* L12 FePd3 (space group Pm-3m): r2SCAN+rVV10 volume per atom 14.3 Å3/atom
* NaPt3Al (space group P6/mmm): DFT (r2SCAN) volume per atom 17.1 Å3/atom
* Cs2PtAuO6 (space group Fm-3m), at 15 GPa: PET-OMat-S (machine-learned potential) volume per atom 13.5 Å3/atom
* NbTiS4 (space group P-6m2): r2SCAN+rVV10 volume per atom 19.6 Å3/atom
* NiPt (space group P2), uniaxial strain ε = +0.8% along [001]: MEAM (force field) volume per atom 13.1 Å3/atom
* HfSSe (space group P3m1): rev-vdW-DF2 volume per atom 23.2 Å3/atom
* δ-WN (space group P-6m2), -0.75% biaxial strain in the (0001) plane: DFT (LDA) volume per atom 9.9 Å3/atom [experiment: unstrained WN (P-6m2): volume = 10.23 Å³/atom (diffraction)]
* CaSrTi2O6 (space group P4/mmm): DFT-PBE volume per atom 12.0 Å3/atom
* WGeO4 (space group R-3m): DFT (r2SCAN) volume per atom 27.7 Å3/atom
* Ge2As2Te5 (space group P-3m1), uniaxial strain ε = +1% along [11-20]: rev-vdW-DF2 volume per atom 27.7 Å3/atom
* NiSi2 (space group I4/mcm): DFT-PBEsol volume per atom 12.2 Å3/atom [experiment: NiSi2 (Fm-3m): volume = 13.17 Å³/atom (diffraction)]
* Mn6InSn (space group P-6m2): PET-OMat-S (machine-learned potential) (remark: not the ground state) volume per atom 14.1 Å3/atom
* 1T-NbS2 (space group P-3m1): rVV10 volume per atom 19.9 Å3/atom
* Hf2TiMoSi4 (space group Pmmm), at 16 GPa: DFT-PBE volume per atom 14.5 Å3/atom
* ordered WSe0.25S1.75 (space group Cm), (100) in-plane biaxial strain of -1.2%: PET-OMat-S+D3(BJ) (machine-learned potential) volume per atom 17.6 Å3/atom
* PdFe (space group Pm-3m): DFT-PBE volume per atom 14.2 Å3/atom
* Hf3CN2 (space group C2/m): AM05 volume per atom 11.7 Å3/atom
* PbHgSe2 (space group P-6m2), at 2 GPa: PBE+D3(BJ) volume per atom 31.8 Å3/atom
* Ta2O5 (space group Pmmn), (100) in-plane biaxial strain of +1.5%: SevenNet-0+D3(BJ) (machine-learned potential) volume per atom 14.3 Å3/atom [experiment: unstrained Ta2O5 (Pmmm): volume = 12.73 Å³/atom (diffraction)]
* ScN (space group Fm-3m), -2% uniaxial strain along [111]: DFT (LDA) volume per atom 10.7 Å3/atom [experiment: unstrained ScN (Fm-3m): volume = 11.46 Å³/atom (diffraction)]
* TaVS5 (space group I4mm), at 8 GPa: DFT-PBE volume per atom 23.1 Å3/atom
* ordered Ga0.8Al0.2P0.8As0.2 (space group Imm2): MACE-MPA-0 (machine-learned potential) volume per atom 21.4 Å3/atom
* MnVO4 (space group Cmmm): DFT-PBE volume per atom 9.8 Å3/atom
* CsPbIClBr (space group Pmmm): PET-MAD-S 1.6 (machine-learned potential) volume per atom 42.9 Å3/atom
* La2RuAlO6 (space group I4/m), uniaxial strain ε = -2.4% along [001]: DFT-PBE volume per atom 11.8 Å3/atom
* CrB-type MoB: PET-MAD-S 1.6 (machine-learned potential) volume per atom 10.3 Å3/atom [experiment: MoB (I41/amd): volume = 10.23 Å³/atom (diffraction)]
* Sn4S5Se3 (space group Cm), -2.4% biaxial strain in the (001) plane: SevenNet-0 (machine-learned potential) volume per atom 24.9 Å3/atom
* Ta2Co (space group I4/mcm): PET-OMat-S (machine-learned potential) volume per atom 15.5 Å3/atom [experiment: volume = 15.49 Å³/atom (diffraction)]
* Pb2NbZrO6 (space group P4/mmm): DFT-PBE volume per atom 14.2 Å3/atom
* CeGa2 (space group P6/mmm): DFT-PBEsol volume per atom 21.3 Å3/atom
* ordered BaZr0.5Ti0.5O3 (space group P4/mmm), (110) in-plane biaxial strain of -2.4%: rigid-ion Morse (force field) volume per atom 13.4 Å3/atom
* ordered GaAs0.25Sb0.75 (space group Cm), at 1 GPa: MACE-MPA-0 (machine-learned potential) volume per atom 27.7 Å3/atom